{"formula": "MoWGe2Si2", "sg": "I41md, tetragonal", "xc": "PET-OMat-S (machine-learned potential)", "heat of formation [eV/atom]": -0.19}
{"formula": "baddeleyite-type TaNO", "case": "Mo-on-Ta substitution (MoTa), 1 out of 8", "xc": "DFT-PBE", "total spin moment ms of the cell [μB]": 1}
{"formula": "PtLi2H2", "sg": "I4/mmm, tetragonal", "xc": "DFT (LDA)", "computed Eg [eV]": 0.00}
{"formula": "WCr2Si6", "sg": "C222, orthorhombic", "xc": "DFT (r2SCAN)", "remark": "doubtful: it includes the strain energy of another functional's geometry", "heat of formation [eV/atom]": -0.22}
{"formula": "CuInSSe", "sg": "R3m, rhombohedral", "xc": "PET-OMAD-S (machine-learned potential)", "remark": "without LO-TO splitting", "highest Γ-point phonon frequency [cm^-1]": 328}
{"formula": "CaF2-type cobalt disilicide(111)", "case": "15.3 Å thick", "xc": "WC", "remark": "doubtful: it includes the strain energy of another functional's geometry", "specific surface energy [J/m²]": 1.65}
{"formula": "LaB2C2", "sg": "P4/mbm, tetragonal", "xc": "PET-MAD-S 1.6 (machine-learned potential)", "elastic stiffness coefficient c44 [GPa]": 68.54, "polycrystalline Poisson's ratio ν (Hill average)": 0.217, "polycrystalline longitudinal sound velocity [km s⁻¹]": 7.053, "aggregate shear-wave velocity VS [km s⁻¹]": 4.240, "elastic Debye temperature θD [K]": 616.5}
{"formula": "cubic zirconium oxide sulfide(001)", "case": "5.6 Å thick", "xc": "HSE06@PBE", "computed Eg [eV]": 3.49}
{"formula": "Al4P2AsSb", "sg": "Cm", "case": "(010) surface, 8.1 Å film", "xc": "DFT-PBE", "CBM depth below vacuum [eV]": 4.22}
{"formula": "Ta2NbC3", "sg": "Immm, orthorhombic", "xc": "PET-OMAD-S (machine-learned potential)", "lowest optical phonon frequency at Γ (imaginary shown as negative) [cm^-1]": 90.91}
{"formula": "manganese metastannate", "sg": "R32, rhombohedral", "xc": "rigid-ion Morse (force field)", "remark": "not the ground state", "average volume per atom [Å^3/atom]": 12.0, "expt.": "MnSnO3 (R-3): volume = 12.02 Å³/atom (diffraction)"}
{"formula": "Sr2HgBi2", "sg": "Ibam", "xc": "MACE-MPA-0 (machine-learned potential)", "elastic Debye temperature θD [K]": 112.4}